Calculated properties

ZnSnO3 (R32, #155), -2.4% biaxial strain in the (0001) plane by DFT-LDA → electron effective mass m* 0.17 m_0
In3GaS4, ultrathin sheet by r2SCAN meta-GGA (remark: doubtful) → CBM depth below vacuum 4.29 eV
LiSbHf2O6 (I-42m) by DFT (PBEsol) → ρ_calc 7.662 g/cm³, average nearest-neighbor distance ⟨d_NN⟩ 2.131 angstrom, lattice parameter a 5.561 angstrom, unit-cell parameter c 8.154 angstrom, mean distance d_avg of the 8 nearest atoms from the Li site 2.678 angstrom
YNbO4 (P-4m2, #115) by GW (G0W0 from PBE) → computed direct gap E_g,dir 3.117 eV [experiment: YNbO4 (monoclinic fergusonite, C2/c): band gap 4.55 eV (powder, UV-vis diffuse reflectance)]
LiHgB2Si2 (P-3m1, #164), at 3 GPa by revPBE → DOS within ~0.2 eV of E_F 0.242 states/eV per atom
Al2PSb (R3m, #160), +1.2% shear strain between [1-100] and [11-20] by DFT (PBE) → softest optical mode frequency at q = 0 (negative if unstable) 73.60 cm-1
ε-Cu3Sn (Pmmn, #59) by DFT (PBEsol) → V/N 13.9 A^3/atom [experiment: volume 14.05 Å³/atom (diffraction)]
Mn6InGaC2 (P4/mmm), -1.5% biaxial strain in the (001) plane by AM05 → total magnetic moment per atom 0.96 μB/atom
Li4NCl (R-3m), -2% biaxial strain in the (0001) plane by DFT (PBEsol) → softest optical mode frequency at q = 0 (negative if unstable) 142.6 cm-1, mean high-frequency relative permittivity 4.138
InVO4 (P-421m) by PBE0 → computed direct gap E_g,dir 3.225 eV
Fe2CoNi (P4mm), +1.5% uniaxial strain along [110] by DFT (PBEsol) → DOS within ~0.4 eV of E_F 1.053 states/eV per atom, degree of spin polarisation around E_F -65.11 %, largest on-site spin moment 2.707 μ_B, E(ε) − E(0) 1.727 meV/atom, longitudinal stress in uniaxial tension (+) or compression (−) 3.907 GPa
GaAlP2 (P3m1, #156), +1% uniaxial strain along [1-100] by DFT (PBE) → E(ε) − E(0) 0.828 meV/atom, longitudinal stress in uniaxial tension (+) or compression (−) 1.267 GPa
AuScTe2 (P4/mmm, #123) by DFT (PBE) → ρ_calc 8.899 g/cm³, average nearest-neighbor distance ⟨d_NN⟩ 3.118 angstrom, lattice parameter a 4.925 angstrom, unit-cell parameter c 3.825 angstrom, mean distance d_avg of the 4 nearest atoms from the Sc site 3.117 angstrom
BiInSb2Te6, ultrathin sheet, +1.2% biaxial strain in its plane by DFT (PBEsol) → average nearest-neighbor distance ⟨d_NN⟩ 2.985 angstrom, distance between the outermost atomic planes 7.242 angstrom, minimum first-shell coordination distance d_min of Bi 2.992 angstrom, longest Bi bond length in the first coordination shell 3.236 angstrom
HfSiO4 (Imm2, #44), on the lattice of GeSiO4 by DFT (PBEsol) (remark: doubtful) → harmonic mean of the directional hole effective masses 1.797 m_0
Ba3PbS4 (Pm-3m, #221) by optB88-vdW → V/N 32.3 A^3/atom
Sb2Te3, ultrathin sheet by PW91 → E_vac − E_VBM 4.99 eV
rock-salt CdS (Fm-3m) by PBE0@PBE → computed direct gap E_g,dir 3.151 eV [experiment: CdS (wurtzite, P63mc): band gap 2.41 eV (direct)]
chalcopyrite MgSiP2 (I-42d, #122) by GW (G0W0 from PBE) → computed direct gap E_g,dir 1.942 eV [experiment: band gap 2.34 eV (chalcopyrite, UV-vis-NIR transmittance)]
La2TiAlSe6 (P4/mmm) by r2SCAN meta-GGA → electronic DOS g(E_F) 0.494 states/eV per atom
InAlPAs (P3m1, #156), +0.5% biaxial strain in the (0001) plane by GW (G0W0 from PBE) → computed direct gap E_g,dir 1.914 eV
SiP2O7 (P63/m, #176) by DFT-LDA (remark: without LO-TO splitting) → highest phonon wavenumber at q = 0 (without LO–TO splitting) 1289 cm-1 [experiment: SiP2O7 (cubic, Pa-3): highest zone-centre phonon 1234 cm⁻¹ (polycrystal, Ag mode, Raman spectroscopy)]
GeSe2 (P-3m1, #164) by PBE+D3(BJ) → DOS within ~0.2 eV of E_F 0.282 states/eV per atom, free-carrier plasma energy averaged over all directions 1.981 eV, Drude plasma frequency for light polarized in the basal plane 2.070 eV, Drude plasma frequency for light polarized along c 1.790 eV, directionally averaged resistivity–mean free path product 44.75 10⁻¹⁶ Ω m², ρλ figure of merit for basal-plane transport 43.83 10⁻¹⁶ Ω m²
Ge3Sn3N8 (Pm) by TPSS → electron effective mass m* 0.17 m_0